Crystal & Space group & experiment & Functional & Cell volume per atom [Å3/atom] \\
\hline
KN$_{3}$ (potassium nitride) & C2/m, #12 & KN3 (I4/mcm): volume 16.62 Å³/atom (diffraction) & r2SCAN & 17 \\
CuGaS$_{2}$ (copper gallium sulfide) & Pna2$_{1}$, #33 & CuGaS2 (I-42d): volume 18.72 Å³/atom (diffraction) & r2SCAN & 19 \\